DFT results

Crystal  Space group  System  Method  Volume [Å^3/atom]  experiment
Zr7N6H2  R-3m  -  r2SCAN  11  -
hexagonal LaP  P63/mmc  -  r2SCAN  28  LaP (Fm-3m): volume = 27.34 Å³/atom (diffraction)
orthorhombic Ag2SiTe3  Cmc21  -  r2SCAN+rVV10  30  -
LiSnMoF6  P-31c  -  r2SCAN+U  14  -
Mn4FeCoAs4  I222  -  r2SCAN  19  -
tetragonal CaCu2H6Na  P4/mmm  -  r2SCAN  9  -
monoclinic As2Sc4Se3  C2/m  non-spin-polarized  r2SCAN  23  -
tetragonal AuHPd  P4/mmm  -  r2SCAN  12  -
cubic BiNi2O4  Fd-3m  -  r2SCAN  12  -
monoclinic CaO3Tl4  C2/m  -  r2SCAN  22  -
CsCl-type RuV  -  -  PBEsol  13  volume = 13.50 Å³/atom (diffraction)
BaAg7Al  Imm2  -  r2SCAN  22  -
tetragonal CuTiW3  P4/nmm  -  r2SCAN  15  -
Tl2VO3  Pm  -  r2SCAN+U  19  -
TaWSi4  F222  -  r2SCANh  14  -
cubic TeTl  Fm-3m  -  r2SCAN  33  TeTl (I4/mcm): volume = 32.37 Å³/atom (diffraction)